Computed values

We ran r2SCAN meta-GGA on Rb<sub>2</sub>UO<sub>4</sub> (rubidium uranate) (I4/mmm, No. 139) and found that its formation energy is -2.8 eV/atom. Experimentally, it has a formation enthalpy of -452 kcal/mol, or -2.8001 eV/atom (298 K, solution-reaction calorimetry).
We ran MS1 on SnBr<sub>2</sub> (tin(II) bromide) (Pnma, No. 62) and found that its mean electron effective mass is 0.60 m_e.
We ran r2SCAN meta-GGA on PbCd<sub>2</sub>SnS<sub>4</sub> (Pmmm, No. 47) and found that its density is 6.161 g/cm³, its mean distance to the nearest neighbour is 2.819 Å, its lattice constant a is 4.009 Å, its lattice constant b is 5.677 Å, its lattice constant c is 8.040 Å and its mean distance from the S site to its 6 nearest neighbours is 2.839 Å.
When La<sub>4</sub>Bi<sub>3</sub>Te (P2/c, No. 13) is calculated with MS-PBEl (remark: doubtful: it includes the strain energy of another functional's geometry), the energy relative to the I4/mmm order is 1.557 meV/atom.
We ran optPBE-vdW on Mn<sub>4</sub>Co<sub>5</sub> (I4/mmm, No. 139) (+3.6% uniaxial strain along [100]) and found that its density of states within about 0.2 eV of the Fermi level is 0.963 states/eV per atom, its spin polarisation near the Fermi level is 14.56 % and its largest spin moment on one atom is 3.062 μB.
We ran HSE06 hybrid DFT on chalcopyrite CuBSe<sub>2</sub> and found that its onset of strong absorption (10 per μm) is 3.650 eV, its reflectance at 589 nm is 23.07 %, its refractive index at 589 nm is 2.848, its extinction coefficient at 589 nm is 0.000, its refractive index at 193 nm is 2.104 and its extinction coefficient at 193 nm is 1.838.
When beta-cristobalite silica (I-42d, No. 122) is calculated with HSE06 hybrid DFT, the volume is 15 Å³/atom. Experimentally, SiO2 (P3221) has a volume of 12.57 Å³/atom (diffraction).
When CsNa<sub>2</sub>AsO<sub>4</sub> (I-42m, No. 121) is calculated with TASK, the calculated smallest direct gap is 5.866 eV.